{"formula": "La5CuBi3", "sg": "P63/mcm", "xc": "r2SCAN+rVV10", "largest atomic magnetic moment [Bohr magnetons]": 0.31, "magnetization [T]": 0.11, "abs(P(E_F)) [%]": 4, "energy by which FM order is favored over the best competing order [meV per magnetic atom]": 10}
{"formula": "Ba1 Mg2 N2", "sg": "P3̄m1", "xc": "r²SCAN", "average volume per atom [Å³ per atom]": 15.7}
{"formula": "Hf5 N1 Si3", "sg": "P6₃/mcm", "case": "S at an interstitial site", "xc": "r²SCAN", "remark": "with one N atom pushed out of its site", "ΔV on adding one S atom [Å^3]": 17.9}
{"formula": "Mg1 O6 Ta2", "sg": "Pbcn", "xc": "PBE0", "theoretical minimum direct energy gap [eV]": 6.70, "calculated density [g/cc]": 7.83, "expt.": "Mg1 O6 Ta2 (P42/mnm): band gap 4.28 eV (absorption edge in optical transmission)"}